{"formula": "L10 NiFe", "xc": "MEAM (force field)", "second-order elastic constant C44 [GPa]": 81.32, "νH": 0.326, "longitudinal wave velocity of the polycrystalline aggregate [km/s]": 5.761, "vt (polycrystal) [km/s]": 2.929, "θD from elastic constants [K]": 432.9, "observed": "NiFe (alloy, Fm-3m): Debye temperature 419 K (from elastic constants, from low-temperature single-crystal elastic constants)"}
{"formula": "trigonal MgZn3O4", "sg": "P3m1", "case": "uniaxial [0001] strain of -3%, laterally clamped", "xc": "DFT-LDA", "calculated electronic band gap [eV]": 1.2, "observed": "MgZn3O4 (alloy, P63mc): band gap 3.83 eV (film, optical absorption)"}
{"formula": "orthorhombic CdSn2ZnO4", "sg": "Pmm2", "case": "at 9 GPa", "xc": "r2SCAN+D3(BJ)", "unit-cell parameter a [Å]": 5.345, "cell length b [Å]": 5.405, "c-axis lattice parameter [Å]": 3.849, "crystal density [g/cm^3]": 7.158, "avg. NN distance rNN [Å]": 2.055, "shortest center-to-vertex distance in the Sn coordination polyhedron [Å]": 2.142}
{"formula": "hexagonal ZnGeN2", "sg": "P-6m2", "xc": "PBE+D3(BJ)", "formation enthalpy [eV/atom]": 0.7}
{"formula": "FeCuSbAs", "sg": "P3m1", "xc": "PET-OMat-S (machine-learned potential)", "atomic volume [Å³ per atom]": 17}
{"formula": "rhombohedral ScBiO3", "sg": "R32", "xc": "SevenNet-l3i5 (machine-learned potential)", "minimum optical phonon frequency ω_min at the Γ point (imaginary modes negative) [cm⁻¹]": 96.88}
{"formula": "orthorhombic Zr2Ni2ZnGe", "sg": "Amm2", "xc": "MACE-MPA-0 (machine-learned potential)", "G_VRH [GPa]": 61.26, "Young's modulus (Voigt–Reuss–Hill average) [GPa]": 158.7, "νH": 0.296, "longitudinal wave velocity of the polycrystalline aggregate [km/s]": 5.164, "vt (polycrystal) [km/s]": 2.782, "θD from elastic constants [K]": 372.4}
{"formula": "trigonal InGa2Al3N6", "sg": "P3m1", "case": "(11-20) in-plane biaxial strain of -0.8%", "xc": "DFT (PBEsol)", "lattice strain perpendicular to the (11-20) planes [%]": 0.573}
{"formula": "monoclinic Ni4GeSi3", "sg": "Pm", "case": "uniaxial [010] strain of +2%, laterally clamped", "xc": "r2SCAN meta-GGA", "density of states within about 0.2 eV of the Fermi energy [states/eV per atom]": 0.254}
{"formula": "orthorhombic TaNb5As2P4", "sg": "Imm2", "case": "(001) in-plane biaxial strain of +1%", "xc": "DFT (PBEsol)", "strain energy Es [meV/atom]": 3.541, "average in-plane stress (tensile positive) [GPa]": 3.635}
{"formula": "trigonal SnPtS4", "sg": "P-3m1", "xc": "PBE+D3(BJ)", "atomic volume [Å³ per atom]": 20}
{"formula": "NaAgClI", "sg": "R3m", "case": "at 2 GPa", "xc": "DFT (PBE)", "minimum optical phonon frequency ω_min at the Γ point (imaginary modes negative) [cm⁻¹]": 51.66}